Calculated properties

Ti3NTe in Cmcm, #63, point defect V_Ti⁰ (site 1 of 2), 30-site supercell | HSE06 hybrid DFT | DOS within ~0.4 eV of E_F 0.512 states/eV per atom
Cu3AgGe2S6 in P1, #1 | PET-OMAD-S (machine-learned potential) | average volume per atom 18.7 A^3/atom
Ti4MoIr3 in I4/mmm, #139 | HSE06 hybrid DFT | calculated E_gap 0.00 eV
(11-20)-oriented elemental iron surface in P6/mmm, #191, 3.8 Å slab | DFT (PBEsol) | mean nearest-neighbour distance 2.389 Å | slab thickness between the outermost nuclei 2.504 Å | shortest interatomic distance 2.389 Å
Pd7In in Fm-3m, Pb substituting for In, 1 in 4 | optB88-vdW | DOS within ~0.4 eV of E_F 1.187 states/eV per atom
CdZnIn4O8 in R3m, #160 | HSE06 hybrid DFT | calculated largest energy gap near the Fermi level 2.045 eV | calculated highest occupied to lowest unoccupied eigenvalue gap 2.045 eV
LaHfRh2 in P4/mmm | TM (remark: doubtful: it includes the strain energy of another functional's geometry) | ΔE_f -0.70 eV per atom
La2Co2O5 in C2/c, #15 | HSE06 hybrid DFT | average volume per atom 13.0 A^3/atom
VNb4O12 in P1, #1, point defect Hf_Nb (site 2 of 4), 1-in-8 replacement | HSE06 hybrid DFT | calculated largest energy gap near the Fermi level 2.753 eV | calculated highest occupied to lowest unoccupied eigenvalue gap 2.753 eV | net spin magnetisation per cell 1 Bohr magnetons | largest on-site spin moment 0.806 Bohr magnetons
(110)-oriented RbKAuAs surface in Ama2, #40, 7.3 Å slab | DFT (PBEsol) | E_vac − E_F 2.51 eV
ScHf2NbO8 in I-4, neutral O vacancy (3-fold site), 24-atom cell | r2SCAN meta-GGA | average outward breathing displacement of the defect's nearest neighbours 0.196 Å | largest host-atom relaxation distance 0.690 Å
(001)-oriented SrMg3Cu surface in P21/m, #11, 13.7 Å slab | HSE06 hybrid DFT | calculated E_gap 0.00 eV
ordered Ga0.25Al0.75N in P-4m2, #115, point defect V_Al⁰ (site 1 of 2), 32-site supercell | DD-PBE0 | calculated largest energy gap near the Fermi level 2.292 eV | calculated highest occupied to lowest unoccupied eigenvalue gap 0.000 eV | net spin magnetisation per cell 1 Bohr magnetons | largest on-site spin moment 0.185 Bohr magnetons; vs experiment: Ga0.25Al0.75N (alloy, P63mc): band gap = 5.2 eV (film, doped, 295 K, photoluminescence)
copper(II) metasilicate in P21/m, #11, point defect Ni_Cu, 1-in-6 replacement | LDA+U (remark: not the ground state; doubtful: the run may have ended in a false, metastable or unconverged electronic or spin state) | net spin magnetisation per cell 5 Bohr magnetons | largest on-site spin moment 0.677 Bohr magnetons
(0001)-oriented Rh3Pt surface in P63/mmc, #194, 4.4 Å slab | HSE06 hybrid DFT | E_vac − E_F 5.39 eV
CsAgBr2Cl in I4/mmm, I substituting for Cl, 1 in 6 | r2SCAN meta-GGA | lattice parameter along the a axis 7.654 Å | unit-cell edge length c 10.83 Å | mean dopant–nearest-neighbour distance 2.708 Å | relative change in mean atomic volume 0.261 %
alpha-ferrous molybdate in C2/m, #12 | r2SCAN meta-GGA | lattice parameter along the a axis 9.660 Å | b-axis length 8.843 Å | unit-cell edge length c 7.619 Å | β angle of the conventional unit cell 113.7 deg; vs experiment: FeMoO4 (C2/m): a = 10.29, b = 9.37, c = 7.1 Å (nanostructure, powder X-ray diffraction, on the paper's own axes)
SrH2S2 in P-3m1, #164, 2D form, thickness of 4 layers | rVV10 | reciprocal of the direction-averaged inverse hole effective mass 0.756 m0
RhZn in Pm-3m, (110) surface, 18.9 Å film | LDA (VWN) (remark: doubtful: the k-mesh, or the interpolation on it, may be too coarse) | DOS within ~0.2 eV of E_F 0.847 states/eV per atom
Sc3Ga3Al2N8 in P-4, neutral Ga-on-Sc antisite (site 2 of 2), 32-atom cell | r2SCAN meta-GGA | average outward breathing displacement of the defect's nearest neighbours -0.087 Å | largest host-atom relaxation distance 0.093 Å
Fr2NaTlF6 in Fm-3m, neutral Tl vacancy, 40-atom cell | HSE06 hybrid DFT (remark: doubtful: the cell's symmetry or starting geometry may have kept it from a lower structure) | calculated highest occupied to lowest unoccupied eigenvalue gap 0.133 eV | largest on-site spin moment 0.386 Bohr magnetons
MgCdHgS3, thin (010)-oriented layer, ~8 Å thick ({100} of the parent tetragonal lattice) | HSE06 hybrid DFT | CBM depth below vacuum 3.98 eV
(10-10)-oriented Ta2CoAl3 surface in P63/mmc, #194, 4.4 Å slab | DFT (PBEsol) | DOS within ~0.2 eV of E_F 0.865 states/eV per atom | spin polarisation in the vicinity of the Fermi level 5.92 % | largest on-site spin moment 0.485 Bohr magnetons
In5AlAs6 in P31m, #157 | HSE06 hybrid DFT | lattice parameter along the a axis 7.374 Å | unit-cell edge length c 6.991 Å | crystallographic density D_x 5.300 g cm⁻³ | mean nearest-neighbour distance 2.565 Å | shortest interatomic distance 2.475 Å
MgZrRhZn in F-43m, #216 | MACE-MPA-0 (machine-learned potential) | ΔE_f -0.47 eV per atom
dysprosium orthoniobate in C2/c, #15 | DFT (PBEsol) | shortest interatomic distance 1.856 Å
(100)-oriented ordered In0.6Ga0.4Te surface in C2/m, #12, 10.9 Å slab | r2SCAN meta-GGA | E_vac − E_F 4.46 eV
(101)-oriented IrPtSn4 surface in P4/mmm, #123, 3.7 Å slab | BLYP (remark: doubtful) | DOS within ~0.2 eV of E_F 0.685 states/eV per atom
CoAgCu3 in I4mm, #107, point defect Ag_Co⁰, 25-site supercell | r2SCAN meta-GGA | average outward breathing displacement of the defect's nearest neighbours 0.059 Å | largest host-atom relaxation distance 0.065 Å
InGaAl4P6 in P3m1, neutral Al vacancy (site 4 of 4), 48-atom cell | DFT-LDA (remark: doubtful: the moment doesn't fit the electron count, so bands are partly filled on this k-mesh) | net spin magnetisation per cell 1.2 Bohr magnetons | largest on-site spin moment 0.533 Bohr magnetons
La2Ag3CuSn4 in P-4m2, #115, point defect Ag_Sn⁰ (site 2 of 3), 30-site supercell | r2SCAN+SOC | DOS within ~0.4 eV of E_F 0.371 states/eV per atom
BaPt3As in Cmcm, #63 | HSE06 hybrid DFT (remark: doubtful: it includes the strain energy of another functional's geometry) | ΔE_f -0.77 eV per atom